LDA run on Ir3Ru7 in #187 finished: volume per atom = 13.4 Å³/atom
SevenNet-l3i5 (machine-learned potential) run on GeMoSi5W2 in #8 finished: volume per atom = 14.0 Å³/atom
SevenNet-0 (machine-learned potential) run on low quartz (O2Si) finished: volume per atom = 13.4 Å³/atom [observed: volume = 12.56 Å³/atom (298 K, diffraction)]
PET-OMat-S (machine-learned potential) run on Mn in #69, at 10 GPa finished: volume per atom = 10.5 Å³/atom [observed: Mn (I-43m) at ambient pressure: volume = 12.21 Å³/atom (298 K, diffraction)]
LDA run on Al3InN4 in #221, -1% uniaxial strain along [110] finished: volume per atom = 9.4 Å³/atom
LDA run on Ge2Sc2Te5 in #164 finished: volume per atom = 27.1 Å³/atom
PET-OMat-S+D3(BJ) (machine-learned potential) run on MoSSe in P-6m2, -0.75% biaxial strain in the (0001) plane finished: volume per atom = 18.3 Å³/atom
PET-OMAD-S (machine-learned potential) run on Cu3Zn3P4 in P-43m finished: volume per atom = 16.2 Å³/atom
PBEsol run on BaFe2ZrO6 in R3 finished: volume per atom = 12.0 Å³/atom
PBE run on AuCa2N in #225, at 5 GPa finished: volume per atom = 18.3 Å³/atom [observed: AuCa2N (Cmcm) at ambient pressure: volume = 19.89 Å³/atom (diffraction)]
PBE+D3(BJ) run on S3Se5W4 in #156, +3% biaxial strain in the (0001) plane finished: volume per atom = 19.8 Å³/atom
PBEsol run on O2Sn in #180 finished: volume per atom = 22.6 Å³/atom [observed: O2Sn (P42/mnm): volume = 11.97 Å³/atom (diffraction)]
PBEsol run on AlNi in #62 finished: volume per atom = 11.9 Å³/atom [observed: AlNi (Pm-3m): volume = 11.96 Å³/atom (diffraction)]
r2SCAN run on MoN2W in #194, +3% biaxial strain in the (0001) plane finished: volume per atom = 10.6 Å³/atom
LDA run on Al2NP in #156 finished: volume per atom = 14.7 Å³/atom
PBEsol run on TiSi in Cmmm, -1.5% biaxial strain in the (001) plane finished: volume per atom = 13.9 Å³/atom